We ran r2SCAN+rVV10 on ZnAlSbTe [Pmn21] and found that its mean atomic volume is 28.7 Å³/atom. We ran r2SCAN+rVV10 on SiBr2Cl4 [P1] (no spin) and found that its mean atomic volume is 30.2 Å³/atom. When ZrTeSe [P3m1] is calculated with rev-vdW-DF2, the mean atomic volume is 27.6 Å³/atom. When β-MnO2 is calculated with r2SCAN+U, the mean atomic volume is 9.2 Å³/atom. Measurements on it find a volume of 9.26 Å³/atom (diffraction). When BaCuSi [P213] is calculated with r2SCAN, the mean atomic volume is 24.1 Å³/atom. We ran r2SCAN+rVV10 on Cs2CaSnCl6 [Fm-3m] and found that its mean atomic volume is 32.5 Å³/atom. We ran r2SCAN+D4 on AlO(OH)·H2O [P21] and found that its mean atomic volume is 7.6 Å³/atom. Experiment gives AlH3O3 (P21/c) a volume of 7.39 Å³/atom (diffraction). When Cs2GeBr2F4 [I4/mmm] is calculated with PBEsol, the mean atomic volume is 24.3 Å³/atom. When LiRe2Al4 [I4/mmm] is calculated with PBEsol, the mean atomic volume is 14.4 Å³/atom. We ran r2SCAN+rVV10 on CsTaTe3 [C2221] and found that its mean atomic volume is 35.5 Å³/atom. When Th2SnPo [Fd-3m] is calculated with r2SCAN, the mean atomic volume is 34.1 Å³/atom. When MgBeSi [P-6m2] is calculated with PBEsol, the mean atomic volume is 15.2 Å³/atom. When Bi2MgI2 [R-3m] is calculated with r2SCAN+rVV10, the mean atomic volume is 37.3 Å³/atom. We ran r2SCAN on La2NiPt [Amm2] and found that its mean atomic volume is 24.2 Å³/atom. We ran r2SCAN+rVV10 on IrTeI [P-3m1] and found that its mean atomic volume is 27.3 Å³/atom. When CaMgTi2O6 [R3] is calculated with r2SCAN, the mean atomic volume is 11.1 Å³/atom. We ran r2SCAN on NaTiTaS4 [P2/m] and found that its mean atomic volume is 20.4 Å³/atom. We ran HSE06+D3 on Sr3CaH4Br4 [P4mm] and found that its mean atomic volume is 19.9 Å³/atom. When YBr4O(ClO2) [P-1] is calculated with r2SCAN+rVV10, the mean atomic volume is 22.9 Å³/atom. We ran PBE on NaLi4 [I4/m] and found that its mean atomic volume is 23.5 Å³/atom. When CsPb7 [R-3m] is calculated with PBEsol, the mean atomic volume is 35.6 Å³/atom. We ran r2SCAN on MgTiO2 [R3m] and found that its mean atomic volume is 9.4 Å³/atom. We ran r2SCAN on AcIrH3 [Pm-3m] and found that its mean atomic volume is 11.9 Å³/atom. We ran r2SCAN+rVV10 on CrSBr [P42/mmc] and found that its mean atomic volume is 21.2 Å³/atom. When RaSeO3 [Pm-3m] is calculated with r2SCAN+rVV10, the mean atomic volume is 14.1 Å³/atom. We ran r2SCAN on NaYS2 [R-3m] and found that its mean atomic volume is 22.6 Å³/atom. In the lab, it shows a volume of 22.49 Å³/atom (302 K, diffraction). When Hf2H [P3m1] is calculated with rev-vdW-DF2, the mean atomic volume is 15.7 Å³/atom. When LuPdAu [I4mm] is calculated with r2SCAN, the mean atomic volume is 19.0 Å³/atom. We ran r2SCAN+rVV10 on LiBaP [P4/nmm] and found that its mean atomic volume is 24.3 Å³/atom. When Zr7Sn [I4/mmm] is calculated with LDA, the mean atomic volume is 21.4 Å³/atom. When SnO [Pmc21] is calculated with optB86b-vdW, the mean atomic volume is 19.0 Å³/atom. In experiments on SnO (P4/nmm), the volume is 18.13 Å³/atom (296 K, diffraction). We ran r2SCAN on KTl(CN)4 [Cmmm] and found that its mean atomic volume is 23.4 Å³/atom. In the lab, KTl(CN)4 (I41/a) shows a volume of 21.34 Å³/atom (295 K, diffraction).